| crystal | space group | system | functional | result | observed |
|---|---|---|---|---|---|
| tetragonal IrCo2Al3 | #123 | - | HSE03 | calculated band gap 0.00 eV | - |
| triclinic Li2CdSiSeS2Te | #1 | - | PET-MAD-S 1.6 (machine-learned potential) | bulk modulus 39 GPa | - |
| monoclinic TlSbF6 (thallium hexafluoroantimonate) | #12 | -0.5% biaxial strain parallel to (001) | sX-LDA | calculated smallest direct gap 5.027 eV | - |
| orthorhombic WInO4 | #65 | +3% biaxial strain parallel to (001) | MS-PBEl | volume 12.8 Å³/atom | - |
| tetragonal SnSi11 | #115 | cell parameters taken from GeSi11 | r²SCAN | calculated smallest direct gap 0.402 eV | - |
| cubic YAlF6 | #225 | -3% biaxial strain parallel to (001) | HSE06 | calculated smallest direct gap 9.690 eV; energy relative to the unstrained cell 26.12 meV/atom; mean in-plane stress, positive in tension -9.571 GPa | - |
| hexagonal ScAl2 | #191 | - | PBEsol | volume 17.9 Å³/atom | - |
| tetragonal Mg3BN3 (magnesium boron nitride) | #123 | - | MACE-MPA-0 (machine-learned potential) | volume 10.9 Å³/atom | Mg3BN3 (P63/mmc): volume 12.46 Å³/atom (diffraction) |